formula & space group & system & theory & remark & result & measured \\
\hline
rhombohedral W$_{3}$MoO$_{12}$ & R-3 & (11-20) in-plane biaxial strain of +2% & PBE & - & c 6.767 Å; density ρ 6.051 g cm⁻³; mean nearest-neighbour distance 1.923 Å; distance from oxygen to the closest atom in its first coordination shell 1.911 Å; maximum first-shell O–neighbour separation r$_{max}$ 1.962 Å; lattice strain perpendicular to the (11-20) planes -1.497 % & - \\
trigonal Ba$_{2}$SrTi$_{3}$O$_{9}$ & P3m1 & (001) in-plane biaxial strain of -0.75% & PBE & - & c 7.021 Å; density ρ 5.524 g cm⁻³; mean nearest-neighbour distance 2.053 Å; distance from strontium to the closest atom in its first coordination shell 2.685 Å; maximum first-shell Sr–neighbour separation r$_{max}$ 2.993 Å; lattice strain perpendicular to the (001) planes 0.086 % & - \\
AuBiO2 & P4mm & - & PBE+D3(BJ) & doubtful & c 3.793 Å; avg. NN distance at the Au site (4 neighbors) 2.320 Å & - \\
tetragonal Co$_{2}$NiMn & I4/mmm & - & PBE & doubtful & c 7.357 Å & - \\
rhombohedral CsInPb$_{2}$F$_{6}$ & R3 & - & PBE & doubtful & c 16.11 Å & - \\
beta-quartz SiO$_{2}$ & - & uniaxial strain ∥ [11-20]: -1% & r2SCAN & - & c 5.573 Å; density ρ 2.442 g cm⁻³; mean nearest-neighbour distance 1.607 Å; distance from silicon to the closest atom in its first coordination shell 1.606 Å; maximum first-shell Si–neighbour separation r$_{max}$ 1.608 Å; average Poisson strain 0.323 % & unstrained SiO2 (β-quartz, P6222): a = 5.01, c = 5.446 Å, density 2533 kg/m³ (high-temperature phase) \\
rhombohedral CdHgS$_{2}$ & R3m & uniaxial strain ∥ [11-20]: -0.5% & PBE & - & c 20.63 Å; density ρ 5.929 g cm⁻³; mean nearest-neighbour distance 2.574 Å; distance from cadmium to the closest atom in its first coordination shell 2.568 Å; maximum first-shell Cd–neighbour separation r$_{max}$ 2.572 Å; average Poisson strain 0.175 % & - \\
rutile (TiO$_{2}$) & - & uniaxial strain ∥ [100]: -1% & PBEsol & - & c 2.945 Å; density ρ 4.281 g cm⁻³; mean nearest-neighbour distance 1.944 Å; distance from oxygen to the closest atom in its first coordination shell 1.944 Å; maximum first-shell O–neighbour separation r$_{max}$ 1.974 Å; average Poisson strain 0.380 % & unstrained TiO2 (rutile, P42/mnm): a = 4.592, c = 2.957 Å, density 4.2 g/cm³ (specific gravity) \\
GaVC2 & P3m1 & +1.2% biaxial strain in the (0001) plane & PBEsol & doubtful & c 9.302 Å; distance from gallium to the closest atom in its first coordination shell 2.006 Å & - \\
tetragonal TlAlSe$_{2}$ & I4/mcm & (100) in-plane biaxial strain of +2.25% & PBEsol & - & c 6.473 Å; density ρ 6.221 g cm⁻³; mean nearest-neighbour distance 2.636 Å; distance from selenium to the closest atom in its first coordination shell 2.435 Å; maximum first-shell Se–neighbour separation r$_{max}$ 2.435 Å; lattice strain perpendicular to the (100) planes -1.613 % & unstrained TlAlSe2 (I4/mcm): a = 8.131, c = 6.325 Å \\
InAlAsSb & P3m1 & +0.75% biaxial strain in the (10-10) plane & PBEsol & - & c 7.136 Å; density ρ 4.869 g cm⁻³; mean nearest-neighbour distance 2.565 Å; distance from antimony to the closest atom in its first coordination shell 2.658 Å; maximum first-shell Sb–neighbour separation r$_{max}$ 2.834 Å; lattice strain perpendicular to the (10-10) planes -0.557 % & - \\
tetragonal Ga$_{2}$Pd$_{2}$Sm & #139 & -1.6% uniaxial strain along [100] & PBE & - & c 10.93 Å; density ρ 8.554 g cm⁻³; mean nearest-neighbour distance 2.683 Å; distance from palladium to the closest atom in its first coordination shell 2.537 Å; maximum first-shell Pd–neighbour separation r$_{max}$ 2.546 Å; average Poisson strain 0.601 % & unstrained Ga2Pd2Sm (I4/mmm): a = 4.217, c = 10.414 Å (298 K, diffraction) \\
AgCu3O2 & R-3m & at 16 GPa & PBEsol & doubtful & c 9.071 Å & - \\
MoRu3 & P-6m2 & +3% uniaxial strain along [11-20] & PBE & - & c 8.685 Å; density ρ 11.49 g cm⁻³; mean nearest-neighbour distance 2.672 Å; distance from molybdenum to the closest atom in its first coordination shell 2.730 Å; maximum first-shell Mo–neighbour separation r$_{max}$ 2.825 Å; average Poisson strain -0.828 % & - \\
rhombohedral FeTlO3 & No. 167 & biaxial ε∥ = -2%, (10-10) plane & PBE & - & c 13.00 Å; density ρ 9.232 g cm⁻³; mean nearest-neighbour distance 2.005 Å; distance from oxygen to the closest atom in its first coordination shell 1.935 Å; maximum first-shell O–neighbour separation r$_{max}$ 1.994 Å; lattice strain perpendicular to the (10-10) planes 1.717 % & - \\
tetragonal Sr$_{6}$PbSnO$_{2}$ & P4/mmm & uniaxial strain ∥ [100]: -2% & LDA & - & c 10.13 Å; density ρ 5.783 g cm⁻³; mean nearest-neighbour distance 2.709 Å; distance from oxygen to the closest atom in its first coordination shell 2.472 Å; maximum first-shell O–neighbour separation r$_{max}$ 2.536 Å; average Poisson strain 0.419 % & - \\
K2NiF4-type Ba$_{2}$RuO$_{4}$ & I4/mmm & uniaxial strain ∥ [100]: -1% & PBEsol & - & c 13.39 Å; density ρ 7.042 g cm⁻³; mean nearest-neighbour distance 2.195 Å; distance from barium to the closest atom in its first coordination shell 2.679 Å; maximum first-shell Ba–neighbour separation r$_{max}$ 2.785 Å; average Poisson strain 0.404 % & unstrained Ba2RuO4 (I4/mmm): a = 3.99, c = 13.43 Å (powder, X-ray diffraction) \\
trigonal YScAlN$_{3}$ & P3m1 & (10-10) in-plane biaxial strain of -0.8% & PBEsol & - & c 7.639 Å; density ρ 5.049 g cm⁻³; mean nearest-neighbour distance 2.193 Å; distance from aluminum to the closest atom in its first coordination shell 2.122 Å; maximum first-shell Al–neighbour separation r$_{max}$ 2.180 Å; lattice strain perpendicular to the (10-10) planes 0.564 % & - \\
orthorhombic LiFeHf$_{2}$O$_{6}$ & Amm2 & - & r2SCAN & not the ground state; doubtful & c 6.112 Å & - \\
rhombohedral Mn$_{3}$Fe$_{8}$Co & R32 & uniaxial strain ∥ [1-100]: -1.5% & PBEsol & - & c 23.21 Å; density ρ 9.431 g cm⁻³; mean nearest-neighbour distance 2.380 Å; distance from cobalt to the closest atom in its first coordination shell 2.385 Å; maximum first-shell Co–neighbour separation r$_{max}$ 2.435 Å; average Poisson strain 0.369 % & - \\
hexagonal LaPd$_{2}$Ga$_{3}$ & P6/mmm & (10-10) in-plane biaxial strain of -1.2% & r2SCAN & - & c 4.253 Å; density ρ 8.587 g cm⁻³; mean nearest-neighbour distance 2.719 Å; distance from palladium to the closest atom in its first coordination shell 2.637 Å; maximum first-shell Pd–neighbour separation r$_{max}$ 2.651 Å; lattice strain perpendicular to the (10-10) planes 1.041 % & unstrained LaPd2Ga3 (P6/mmm): a = 5.444, c = 4.276 Å (diffraction) \\
hcp Cd & P63/mmc & +2.25% uniaxial strain along [11-20] & PBEsol & - & c 5.256 Å; density ρ 8.903 g cm⁻³; mean nearest-neighbour distance 3.014 Å; distance from cadmium to the closest atom in its first coordination shell 3.014 Å; maximum first-shell Cd–neighbour separation r$_{max}$ 3.176 Å; average Poisson strain -0.652 % & unstrained Cd (P63/mmc): a = 2.979, c = 5.618 Å; unstrained Cd (hcp, P63/mmc): density 8650 kg/m³ (293 K) \\
InGaAsSb & P3m1 & -1.6% biaxial strain in the (10-10) plane & LDA & - & c 6.949 Å; density ρ 5.848 g cm⁻³; mean nearest-neighbour distance 2.557 Å; distance from indium to the closest atom in its first coordination shell 2.579 Å; maximum first-shell In–neighbour separation r$_{max}$ 2.690 Å; lattice strain perpendicular to the (10-10) planes 1.392 % & - \\
tetragonal perovskite SrTaNO$_{2}$ & - & (100) in-plane biaxial strain of +4.5% & PBEsol & - & c 8.570 Å; density ρ 7.664 g cm⁻³; mean nearest-neighbour distance 2.176 Å; distance from oxygen to the closest atom in its first coordination shell 2.019 Å; maximum first-shell O–neighbour separation r$_{max}$ 2.047 Å; lattice strain perpendicular to the (100) planes -2.746 % & unstrained SrTaNO2 (I4/mcm): a = 5.7, c = 8.078 Å (powder, X-ray diffraction) \\